| Crystal | Space group | Case | Theory | Longitudinal speed of sound in a polycrystal [km/s] | Transverse speed of sound in a polycrystal [km/s] | Elastic Debye temperature [K] | expt. |
|---|---|---|---|---|---|---|---|
| cubic Nb3VC4 | Pm-3m | - | SevenNet-0 (machine-learned potential) | 8.231 | 4.146 | 623.1 | - |
| TiN (titanium nitride) | - | at the lattice parameters of GaN | PET-OMAD-S (machine-learned potential) | 9.437 | 5.467 | 855.7 | unstrained TiN (Fm-3m): longitudinal speed of sound = 9.4 km/s (Brillouin scattering), transverse speed of sound = 5.72 km/s (Brillouin scattering); unstrained TiN (rock-salt (B1), Fm-3m): Debye temperature = 636 K |
| rock-salt lead selenide | - | - | GFN1-xTB (tight binding) | 4.208 | 2.309 | 258.8 | longitudinal speed of sound = 3220 m/s (NaCl type), transverse speed of sound = 1750 m/s, or 1.75 km/s (300 K, ultrasonic pulse-echo), Debye temperature = 144 K |
| Ru3RhN | Pm-3m | - | PET-OMat-S (machine-learned potential) | 6.535 | 3.642 | 517.5 | - |
| SrSn2 | P4332 | - | PET-MAD-S 1.6 (machine-learned potential) | 2.923 | 0.990 | 102.8 | - |
| cubic MgAg2 | Fd-3m | - | EAM (force field) | 4.113 | 2.007 | 249.2 | - |
| B2 RhAl | Pm-3m | - | SevenNet-l3i5 (machine-learned potential) | 5.766 | 2.468 | 348.1 | - |
| sulvanite-type copper niobium sulfide | - | - | MACE-MPA-0 (machine-learned potential) | 4.247 | 2.453 | 292.2 | - |
| cubic Rh2P (dirhodium phosphide) | Fm-3m | at the lattice parameters of Rh2As | MACE-MPA-0 (machine-learned potential) | 5.241 | 2.818 | 375.4 | - |
| cubic IrCoAl2 | Fm-3m | - | PET-OMat-S (machine-learned potential) | 5.668 | 2.994 | 426.4 | - |
| cubic NiLiF3 | Pm-3m | - | MACE-MPA-0 (machine-learned potential) | 6.779 | 3.559 | 510.1 | - |
| rock-salt strontium oxide | - | - | rigid-ion Morse (force field) | 5.102 | 2.868 | 369.3 | longitudinal speed of sound = 5.674 km/s (rock salt, single crystal, 300 K, Hill average from single-crystal constants, ultrasonic pulse), transverse speed of sound = 3.43 km/s (rock salt, single crystal, 300 K, Hill average from single-crystal constants, ultrasonic pulse), Debye temperature = 437.8 K (rock salt, 298 K, from elastic constants, Hill average of single-crystal elastic constants, ultrasonic pulse) |
| fcc titanium | - | - | DFT-PBEsol | 5.854 | 2.789 | 366.2 | Ti (P63/mmc): longitudinal speed of sound = 6.3 km/s, transverse speed of sound = 3.182 km/s (293 K); Ti (phase not stated): Debye temperature = 420 K (calorimetric, from low-temperature heat capacity) |
| cubic ordered Mg0.75Hg0.25 | Pm-3m | at the lattice parameters of Mg3In | PET-OMat-S (machine-learned potential) | 2.898 | 1.416 | 167.5 | - |
| rock-salt InP | Fm-3m | - | DFT-PBE | 4.617 | 2.491 | 298.9 | InP (zincblende, F-43m): longitudinal speed of sound = 5.13 km/s (300 K), transverse speed of sound = 3.1 km/s (300 K), Debye temperature = 321 K (0 K) |
| cubic trivanadium silicide | - | - | SevenNet-l3i5 (machine-learned potential) | 6.585 | 3.046 | 433.9 | longitudinal speed of sound = 7.12 km/s (by ultrasound), transverse speed of sound = 3.82 km/s (by ultrasound), Debye temperature = 500 K (A15, 293 K, calorimetric) |
| cubic NaBi3 | Pm-3m | - | MACE-MPA-0 (machine-learned potential) | 2.577 | 1.198 | 128.5 | - |
| cubic TiP (titanium phosphide) | Fm-3m | - | PET-OMAD-S (machine-learned potential) | 7.496 | 4.152 | 558.8 | - |
| CaV2O6 | Fm-3m | - | DFT-PBE | 9.336 | 5.302 | 773.3 | - |
| cubic germanium selenide | - | - | DFT-PBE | 4.594 | 2.821 | 327.8 | - |
| cubic cesium cadmium bromide | - | - | SevenNet-0 (machine-learned potential) | 2.957 | 1.512 | 153.6 | - |
| bcc tantalum | - | - | MACE-MPA-0 (machine-learned potential) | 3.888 | 1.444 | 185.2 | longitudinal speed of sound = 4159 m/s (293 K), transverse speed of sound = 2040 m/s (polycrystal), Debye temperature = 245 K (representative value) |
| hexagonal ordered Si0.5Ge0.5 | P63/mmc | - | GFN1-xTB (tight binding) | 5.803 | 2.795 | 353.2 | - |
| hexagonal HfC (hafnium carbide) | P63/mmc | initialized in the NiAs-type phase | DFT-PBEsol | 5.821 | 3.387 | 476.9 | HfC (Fm-3m): Debye temperature = 549 K (calorimetric, per gram-atom of alloy, low-temperature heat capacity) |